PBEsol gives Zr₂TiRh₃ (Immm) an average DOS within approximately ±0.2 eV of the Fermi level of 0.499 states/eV per atom.
PBEsol predicts that B-Ta2O5 (C2/c) (+0.75% uniaxial strain along [100]) has a mean atomic volume of 12.0 Å^3/atom. Experimentally, unstrained Ta2O5 (Pmmm) has a volume of 12.73 Å³/atom (diffraction).
r2SCAN predicts that Zn2Si2PSb2As (P1) (P1 order with 50% unlike pairs) has a mean atomic volume of 23.6 Å^3/atom.
PET-OMat-S+D3(BJ) (machine-learned potential) predicts that TiNBr (R3̄m) has a mean atomic volume of 16.0 Å^3/atom. As measured, TiNBr (Pmmn) has a volume of 18.26 Å³/atom (diffraction).
MACE-MPA-0 (machine-learned potential) gives Ce₂CoGe (P2₁/m) a mean atomic volume of 22.1 Å^3/atom.
r2SCAN predicts that AlGeTaO₆ (P4₂nm) (+3% uniaxial strain along [001], other dimensions held) has a theoretical smallest valence-to-conduction band gap at the same k-point of 2.377 eV.
PBEsol gives EuPd (Cmcm) a mean atomic volume of 23.4 Å^3/atom.
PBEsol gives MnCo₂InN (P4/mmm) (+1.6% uniaxial strain along [001]) an average DOS within approximately ±0.2 eV of the Fermi level of 0.945 states/eV per atom, a spin polarisation near the Fermi level of -17.20 %, a largest local magnetic moment (spin contribution) of 2.422 μ_B, a MCA energy (positive for easy-axis anisotropy) of -0.096 meV/atom, a uniaxial magnetocrystalline anisotropy constant Ku (positive for easy axis) of -1.359 MJ/m³ and an orbital magnetic moment of the most magnetic element of 0.019 μ_B.
LDA predicts that rock-salt HgSe (Fm-3m) has a mean atomic volume of 22.1 Å^3/atom. In the lab, HgSe (F-43m) shows a volume of 28.15 Å³/atom (diffraction).
PET-MAD-S 1.6 (machine-learned potential) gives Ta5Ir4Pd (P4/mmm) an E_form of -0.56 eV/atom.
PET-MAD-S 1.6 (machine-learned potential) predicts that CaSr₂PdO₅ (Immm) has a mean atomic volume of 14.4 Å^3/atom.
PBEsol gives IrCu₄ (Immm) an E_form of 0.11 eV/atom.